VIr2N (space group R3m)
functional: r2SCAN
remark: the magnetic order is undecided
maximum on-site magnetic moment: 0.28 μ_B
μ_0M_s: 0.03 T
magnitude of the spin polarization at the Fermi level: 9 %
min(E_non-FM) − E_FM: 0.1 meV per magnetic atom

Rb6Cu3MnTa2Se4S8 (space group Fddd)
functional: r2SCAN
remark: the magnetic order is undecided
maximum on-site magnetic moment: 2.06 μ_B
μ_0M_s: 0.03 T
min(E_non-FM) − E_FM: 0.0 meV per magnetic atom

CrB2 (space group P63/mmc)
functional: r2SCAN
remark: the magnetic order is undecided
maximum on-site magnetic moment: 0.27 μ_B
μ_0M_s: 0.00 T
magnitude of the spin polarization at the Fermi level: 0.00 %
min(E_non-FM) − E_FM: -3 meV per magnetic atom
lab value: CrB2 (hexagonal C32 (AlB2-type), P6/mmm): ordered moment 0.5 μB (single crystal, for Cr, neutron scattering)

TaVNiPt5 (space group P4/mmm)
functional: r2SCAN
maximum on-site magnetic moment: 1.99 μ_B
μ_0M_s: 0.21 T
magnitude of the spin polarization at the Fermi level: 76 %
min(E_non-FM) − E_FM: 10.5 meV per magnetic atom

Hf3Rh2Pb2 (space group I4/mmm)
functional: r2SCAN
remark: the magnetic order is undecided
maximum on-site magnetic moment: 0.07 μ_B
μ_0M_s: 0.02 T
magnitude of the spin polarization at the Fermi level: 19 %
min(E_non-FM) − E_FM: 1.5 meV per magnetic atom

NaLa2Ti6Bi10 (space group Fmmm)
functional: r²SCAN+rVV10
remark: the magnetic order is undecided
maximum on-site magnetic moment: 0.07 μ_B
μ_0M_s: 0.01 T
magnitude of the spin polarization at the Fermi level: 8 %
min(E_non-FM) − E_FM: 1.9 meV per magnetic atom

Co15Ni2Sn (space group P4/mmm)
functional: r2SCAN
remark: the magnetic order is undecided
maximum on-site magnetic moment: 1.98 μ_B
μ_0M_s: 1.59 T
magnitude of the spin polarization at the Fermi level: 54 %
min(E_non-FM) − E_FM: 0.0 meV per magnetic atom

Mg8Hg7RuSe8S8 (space group Cm)
functional: r²SCAN+rVV10
maximum on-site magnetic moment: 2.42 μ_B
μ_0M_s: 0.06 T